Formula, Symmetry, System, Functional, Remark, Result, experimental value
ZrTi6Co3Pt18, "P-3m1, No. 164", -, DFT-PBE, -, "calculated band gap on the k-point mesh, which may exceed the true gap (0 if below 0.1 eV) 0.00 eV", -
Mn3SnC, "Pm-3m, No. 221", -2.4% biaxial strain parallel to (111), DFT-PBEsol, -, density of states within about 0.2 eV of the Fermi energy 0.721 states/eV per atom; spin polarization around the Fermi energy -39.46 %; largest local magnetic moment (spin contribution) 1.015 μB; average in-plane stress (tensile positive) -11.44 GPa, "unstrained Mn3SnC (cubic antiperovskite, Pm-3m): ordered moment 2.4 μB (powder, for Mn, neutron diffraction)"
rhombohedral LaFeO3, R-3c, -, DFT-PBEsol, doubtful, m_e* 1.29 m0, -
SnZr2GeO8, P-4m2, -, DFT-PBEsol, -, m_e* 0.29 m0, -
ScAuGe, P63mc, -, DFT-PBE, -, enthalpy of formation -0.73 eV per atom, -
Sr2ZrTiO6, "P4/mmm, No. 123", -, rigid-ion Morse (force field), -, average volume per atom 13.2 Å^3/atom, -
Zn4Te3S, "Cm, No. 8", -, DFT-PBEsol, -, hole conductivity effective mass (directional harmonic mean) 0.229 m0, -
B2NAs, "P-4m2, No. 115", -0.5% biaxial strain parallel to (110), GFN1-xTB (tight binding), -, average volume per atom 9.5 Å^3/atom, -
Ga3Al, "I4/mmm, No. 139", P = 4 GPa, r2SCAN+rVV10, -, calculated energy band gap 0.00 eV, -
Li2PdAl, F-43m, -, SCAN, -, density of states within about 0.2 eV of the Fermi energy 0.346 states/eV per atom; average v_F 8.898 10⁵ m/s, -
Zr5NiSb3, "P6_3/mcm, No. 193", -, DFT-PBE, -, unit cell dimension a 8.620 angstrom; unit cell dimension c 5.815 angstrom, "a = 8.53, c = 5.773 Å (Hf5Sn3Cu type)"
Al4C2Si, R3m, -, DFT-PBE, -, average volume per atom 14.2 Å^3/atom, -
RuCo2NiSi8, "P2/m, No. 10", +0.5% biaxial strain parallel to (001), GFN1-xTB (tight binding), -, strain energy per atom 0.268 meV per atom; average in-plane stress (tensile positive) 0.705 GPa, -
Cd3In, "Immm, No. 71", "+1.6% strain along [100], no Poisson relaxation", DFT-PBEsol, doubtful, strain energy per atom 1.814 meV per atom, -
V2RuB2, "P4/mnc, No. 128", -, DFT-PBE, -, "calculated band gap on the k-point mesh, which may exceed the true gap (0 if below 0.1 eV) 0.00 eV", -
Ba3Fe2O6, I4/mmm, -, rigid-ion Morse (force field), -, lowest optical phonon frequency at Γ (imaginary shown as negative) 57.90 cm-1, -